(001)-oriented Sr2P surface (Fd-3m), 9.3 Å film by r2SCAN+D3(BJ) -> vacuum work function 2.68 eV
(11-20)-oriented ULi2N2 surface (P-3m1), 8.6 Å film by LDA+SOC (remark: doubtful) -> vacuum work function 2.90 eV
(110)-oriented ZnCu2Zr surface (Fm-3m), 6.5 Å film by DFT (PBEsol) -> γ_surf 1.90 J m⁻²
W3Nb4 (R-3m), Ta_Nb (next to 5 Nb and 3 W), 1 in 16 by r2SCAN+SOC -> density of states within about 0.4 eV of the Fermi energy 0.844 states/eV per atom
Hg6CdZnTe8 (Pm) by Stillinger-Weber (force field) -> polycrystalline shear modulus in the Voigt-Reuss-Hill approximation 15.78 GPa, Hill-averaged Young's modulus 42.26 GPa, maximum zone-centre vibrational frequency of the computational cell 248.6 cm⁻¹, energy relative to the composition-weighted average of CdHg3Te4 and ZnHg3Te4 in their Pmn21 forms 1.337 meV/atom, ν_H 0.339, aggregate compressional wave velocity V_P 2.927 km/s
Ta4N5 (I4/m), Y_Ta, 1 in 16 by DFT (r2SCAN) -> cell length a 6.929 Å, unit-cell parameter c 4.271 Å, mean dopant-site bond length (CN = 6) 2.264 Å, relative change in volume per atom 2.042 %
CrNaK2H6 (Fm-3m) by hybrid DFT (HSE06) -> largest atomic spin magnetic moment 3.013 μB
V5W11 (P4/mmm), neutral W-on-V antisite (site 2 of 3), 32-atom cell, W-rich by DFT (PBEsol) -> defect formation enthalpy ΔH_f -0.16 eV
Ni2PtFe6 (C2/m) by DFT (PBEsol) -> net magnetization 1.87 μ_B/atom
(11-20)-oriented MoNbTi surface (P3m1), 8.9 Å film by DFT (PBEsol) -> density of states within about 0.2 eV of the Fermi energy 1.211 states/eV per atom
(100)-oriented CuNiLaSi2 surface (I-4m2), 4.1 Å film by hybrid DFT (HSE06) -> vacuum work function 3.55 eV
Nb2GaN (P63/mmc) by DFT (PBEsol) -> min. optical phonon freq. at Γ (imag. as negative) 84.81 cm⁻¹
TiSe2 (P63/mmc), sheet, 1 layer by LDA+SOC -> calculated band gap E_g 0.00 eV; vs lab value: TiSe2 (normal phase, 2 trilayers, P-3m1): band gap = 0.05 eV (few layers, film, 2 layers, 300 K, ARPES lineshape fitting)
RhIrCa2O6 (C2/m) by hybrid DFT (HSE06) -> largest atomic spin magnetic moment 0.820 μB
Ti4TaRu (C2/m), (010) surface, 8.9 Å film by DFT (r2SCAN) -> average nearest-neighbor distance 2.571 Å, slab thickness d between the centres of the outermost atoms 6.831 Å, minimum interatomic distance 2.517 Å
1T-niobium disulfide, Br_S, 1 in 18 by r2SCAN+D3(BJ) -> density of states within about 0.4 eV of the Fermi energy 0.408 states/eV per atom